PdSe2O5 (C2/c) was studied in HSE06+D3, where its cell volume per atom equals 14.3 Å³/atom. Measurements on it find a volume of 14.49 Å³/atom (193 K, diffraction). Within r2SCAN+rVV10, ordered Ba2Sn0.875Si0.125S4 (P1) is found to have a net spin moment of 0.00 μB per atom. Within r²SCAN, NO3PSr2(101) surface (Pnma) is found to have a γ_surf of 0.98 J m-2. Ag2GeHgS4(100) surface (Pc) was studied in r2SCAN+rVV10, where its γ_surf equals 0.48 J m-2. Within r²SCAN, AgCd11Hg12O24(10-1) surface (C2/m) is found to have an ionization energy of 5.20 eV. Within r²SCAN, Nb4Pt (C2/m) is found to have a formation enthalpy of -0.26 eV per atom. NiPZr2 (P21/m) was studied in r²SCAN, where its cell volume per atom equals 16.7 Å³/atom. Within r2SCAN+U, Mn16O31Cl (Fmm2) is found to have a formation enthalpy of -1.77 eV per atom. A neutral Te monovacancy (V_{Te}) in GeSc2Te4 (R-3m) (Te-rich regime) was studied in r²SCAN, where its E_f equals 2.42 eV. tetragonal InSe2Tl(100) surface was studied in r²SCAN, where its γ_surf equals 0.20 J m-2. Pd4Ti3 (I4/mmm) was studied in r²SCAN, where its ρ_calc equals 8.68 g/cm3, its formation energy ΔE_cp relative to the most competing phases equals 21 meV/atom, its cohesion energy equals 4.93 eV per atom and its total density of states (TDOS) at E_F equals 0.67 per eV per atom. Al7In24P32Sb (P-43m) was studied in r2SCANh, where its formation enthalpy equals -0.43 eV per atom. Within HSE06, Na3NbO12Si3Zr (Cc) is found to have a calculated bandgap energy of 4.72 eV. Within r²SCAN, KNbS2 (P63/mmc) is found to have a G of 49 GPa and an elastic modulus (E) of 122 GPa. sulvanite Cu3S4V was studied in DD-r2SCANH with spin-orbit coupling, where its bandgap difference (lowest direct − fundamental, DD-r2SCANH) equals 0.37 eV. Within HSE06, as a correction to r2SCAN, the (10-12) surface of Ca4Ta2O9 (P-3c1) is found to have a HSE06 ionization potential of 6.69 eV and a depth of the HSE06 conduction band minimum below the vacuum level of 0.39 eV. Within r²SCAN, Ir2PrZn4(111) surface (P42/mnm) is found to have a work function φ of 3.78 eV. Within a fit to the RPA's screening (on r2SCAN's bands), kesterite Ag2GeS4Zn is found to have a range-separation parameter of 1.27 Å⁻¹. Within r2SCAN+rVV10, K2Se5Sn2 (C2/c) is found to have a ρ_calc of 4.42 g/cm3, a formation energy ΔE_cp relative to the most competing phases of -7 meV/atom and a cohesion energy of 3.34 eV per atom. Within r²SCAN, PtTl (P6/mmm) is found to have a cell volume per atom of 21.9 Å³/atom. The (11-22) surface of Y5CuPb3 (P63/mcm) was studied in r2SCAN+rVV10, where its γ_surf equals 1.23 J m-2. CuMg5O6 (C2/m) was studied in r2SCAN+U+rVV10, where its max. atomic moment equals 0.71 μB, its magnetization equals 0.00 T and its energy by which FM order is favored over the best competing order equals -3 meV per magnetic atom. LaAgZnAs2 (P3m1) was studied in r2SCAN+rVV10, where its ρ_calc equals 6.82 g/cm3, its formation energy ΔE_cp relative to the most competing phases equals 29 meV/atom and its cohesion energy equals 3.85 eV per atom. Bi2HgSe4 (C2/m) was studied in r2SCAN+rVV10, where its cell volume per atom equals 28.4 Å³/atom.